GGA-PBEsol gives Cs2CdPbBr6 [P4/mmm] an energy of mixing from CsPbBr3 and CsCdBr3 in the Pm-3m structure of 1.909 meV/atom.
PBE+D3(BJ) gives the neutral sulfur vacancy (V_{S}) (site 3 of 3) in ZrSnS3Se [P3m1] (24-atom cell) a mean outward shift of the defect site's first shell of neighbours of 0.013 Å and a largest shift of a host atom of 0.698 Å.
GGA-PBE gives Co3Fe2NiP4 [Pmm2] a density of 6.698 g/cm³, a mean distance to the nearest neighbour of 2.194 Å, a lattice constant a of 3.136 Å, a lattice constant b of 6.272 Å, a lattice constant c of 5.937 Å and a mean distance from Ni to its 4 nearest neighbours of 2.334 Å.
revPBE gives the (111) surface of fluorite-type CoSi2 [Fm-3m] (9.2 Å film) a work function of 5.02 eV. In experiments on CoSi2 (Fm-3m), the work function is 4.55 eV (polycrystal).
GGA-PBE gives a (101)-oriented surface of NaInTe2 [I4/mcm] (10.8 Å film) (remark: doubtful: it includes the strain energy of another functional's geometry) a surface energy of 0.33 J/m².
GGA-PBE predicts that a (010)-oriented surface of BiNbO4 [P2/c] (5.7 Å film) has a surface energy of 0.31 J/m².
HSE06@PBE predicts that monoclinic In2Ge2O7 has a calculated band gap of 3.44 eV. Experiment gives it a band gap of 4.43 eV.
vdW-DF-C09 predicts that Cl substituting for O (site 1 of 4) in LaYTa2O8 [P2] (12.5% Cl) has a net spin moment of the cell of 1 μB and a largest spin moment on one atom of 0.596 μB.
LDA gives a (110)-oriented surface of IrCoAl2 [Fm-3m] (8.3 Å film) a density of states within about 0.2 eV of the Fermi level of 0.631 states/eV per atom.
rev-vdW-DF2 gives a sheet of α-PbO [P4/nmm] (4 layers) an electron affinity of 2.85 eV.
r2SCAN+D3(BJ) predicts that Al substituting for Sn (site 2 of 2) in Cu2Cd3Sn3O8 [C2] (1 in 6) has a calculated widest gap near the Fermi level of 0.801 eV and a calculated gap between filled and empty levels of 0.000 eV.
GGA-PBEsol predicts that the (110) surface of MnNiAl2 [P4/mmm] (9.9 Å film) has a work function of 4.72 eV.
LDA predicts that a (110)-oriented surface of AlBAs2 [C2/m] (3.5 Å film) has an electron affinity of 4.84 eV.
PBE+D3(BJ) gives a nanosheet of CdI2-type HfS2 (3 layers) a cleavage energy of 0.42 J/m².
HSE06@PBE gives a (11-20)-oriented surface of MgZnO2 [R-3m] (4.5 Å film) an electron affinity of 3.67 eV.
LDA gives neutral interstitial hydrogen (H_{i}) in ScAl2N3 [P-3m1] (36-atom cell) (remark: doubtful) a calculated widest gap near the Fermi level of 1.511 eV.
LDA gives Ba2SrCaTi4O12 [I4/mmm] an energy of formation of -3.53 eV per atom.
HSE06@PBE predicts that a (001)-oriented surface of LiAlO2 [P41212] (9.4 Å film) has an ionization potential of 7.65 eV.
AM05 gives a (001)-oriented surface of TiAu2 [I4/mmm] (8.5 Å film) a work function of 4.98 eV.
optB88-vdW predicts that Pb2ZrHfO6 [I4/m] has a hole mass (harmonic mean over directions) of 0.770 m_e.
GGA-PBEsol gives Na2CrO4 [Cmcm] (remark: doubtful) a mean electron mass of 3.91 electron masses.
r²SCAN predicts that AgCoAl [I4mm] has an energy of formation of 0.02 eV per atom.
PBE+D3(BJ) gives niobium substituting for tin (Nb_{Sn}) in SnMoS2Se2 [P3m1] (1 in 4) a substitution energy of -2.38 eV.
PET-OMat-S+D3(BJ) (machine-learned potential) gives AlInSe2 [P1] a volume of 25.3 Å³ per atom.
TPSS predicts that mercury substituting for gold (Hg_{Au}) in AgPd2AuSn2 [P-3m1] (1 in 6) has a density of states within about 0.4 eV of the Fermi level of 0.309 states/eV per atom.
SevenNet-l3i5 (machine-learned potential) predicts that Au substituting for Ni in NiCo2S4 [I41/amd] (1 in 4) has a substitution energy of 0.79 eV.
PBE+D3(BJ) predicts that a (100)-oriented surface of InAlO3 [C2/m] (6.3 Å film) has an ionization potential of 6.80 eV.
WC predicts that a (110)-oriented surface of zincblende GaP [F-43m] (7.8 Å film) has an ionization potential of 5.37 eV. Measurements on it find an ionisation energy of 6.01 eV ((110) face).
GGA-PBEsol predicts that the neutral gold vacancy (V_{Au}) in L12-ordered Au3Cu (32-atom cell, Au-rich) has a defect formation energy of 0.80 eV.
GGA-PBE gives a (110)-oriented surface of MgAg2 [C2/m] (11.9 Å film) (remark: doubtful) a density of states within about 0.2 eV of the Fermi level of 0.396 states/eV per atom.
r²SCAN gives selenium substituting for arsenic (Se_{As}) (next to 4 Ga) in InGa5As2Sb4 [P3m1] (1 in 6) a calculated gap between filled and empty levels of 0.000 eV.
rigid-ion Morse (force field) predicts that Ca2Sn2SiGeO10 [C2] has a transverse speed of sound in a polycrystal of 3.124 km/s and an elastic Debye temperature of 444.9 K.